Ti$_3$MoSi$_8$ (Amm2); DFT (r2SCAN); density of states within about 0.4 eV of the Fermi energy 0.377 states/eV per atom
fergusonite YNbO4 (C2/c); r2SCAN+rVV10; orientationally averaged effective hole mass (harmonic average) 1.778 m_0
RbSnF$_3$ (Pm$\bar{3}$m); DFT (PBE); E$_f$ -2.42 eV atom⁻¹
SnSeS (P3m1); PBE+D3(BJ); volume 24.0 Å^3/atom
ordered CdTe$_{0.75}$Se$_{0.25}$ (P$\bar{4}$3m), +3.6% [001]/[110] shear strain; PET-OMAD-S (machine-learned potential); strain energy per atom 2.534 meV per atom; τ 0.695 GPa
WGe2 (I4/mmm), +1% biaxial strain in the (100) plane; DFT (PBE); lowest zone-center optical phonon frequency (negative if imaginary) 158.7 1/cm
Fe$_2$Co$_3$Ni$_3$ (P4mm), uniaxial strain ε = -0.5% along [001]; DFT (PBEsol); density of states within about 0.2 eV of the Fermi energy 0.805 states/eV per atom; spin polarization P close to the Fermi level -52.13 %; largest on-site spin moment 2.688 μ_B
rutile TiO$_2$, biaxially strained by +1.5% in the (001) plane, cell otherwise fixed; DFT (PBE); strain energy per atom 6.265 meV per atom; mean in-plane stress (negative in compression) 5.918 GPa
CrNbN2 (R-3m); SevenNet-l3i5 (machine-learned potential); polycrystalline shear modulus in the Voigt-Reuss-Hill approximation 47.57 GPa; Hill-averaged Young's modulus 133.3 GPa; elastic stiffness constant C$_{11}$ 319.1 GPa; elastic stiffness constant C$_{12}$ 187.9 GPa; elastic stiffness constant C$_{13}$ 190.5 GPa; elastic stiffness constant C$_{33}$ 260.6 GPa
MoCoSi (P$\bar{6}$2m); PW91; density of states within about 0.2 eV of the Fermi energy 1.112 states/eV per atom
In$_2$Al$_2$Sb$_3$As (R3m); PET-OMAD-S (machine-learned potential); polycrystalline shear modulus in the Voigt-Reuss-Hill approximation 23.99 GPa; Hill-averaged Young's modulus 61.63 GPa; elastic stiffness constant C$_{11}$ 84.81 GPa; elastic stiffness constant C$_{12}$ 29.83 GPa; elastic stiffness constant C$_{13}$ 27.51 GPa; elastic stiffness constant C$_{33}$ 90.31 GPa
InGaS2 (P-3m1); DFT-LDA; theoretical lowest direct bandgap 0.771 eV
omega-Zr (P6/mmm); PET-OMat-S (machine-learned potential); polycrystalline shear modulus in the Voigt-Reuss-Hill approximation 43.01 GPa; Hill-averaged Young's modulus 112.2 GPa; elastic stiffness constant C$_{11}$ 162.6 GPa; elastic stiffness constant C$_{12}$ 82.43 GPa; elastic stiffness constant C$_{13}$ 43.67 GPa; elastic stiffness constant C$_{33}$ 196.4 GPa [experiment: shear modulus = 45.1 GPa (ultrasonic interferometry at 6.9-10.9 GPa), Young's modulus = 118.3 GPa (ultrasonic velocities)]
NaNbO$_3$ (Pna2$_1$), ε$_{biax}$ = +1.5% in the (001) plane; DFT (PBE); theoretical bandgap 2.71 eV [experiment: unstrained NaNbO3 (perovskite, Pbcm): band gap = 3.3 eV]
Li$_3$Cd (Fm$\bar{3}$m); PET-MAD-S 1.6 (machine-learned potential) (remark: without LO-TO splitting); top zone-centre optical mode 348 1/cm
Sn$_2$BiTaO$_6$ (Pmm2); rev-vdW-DF2; theoretical lowest direct bandgap 1.706 eV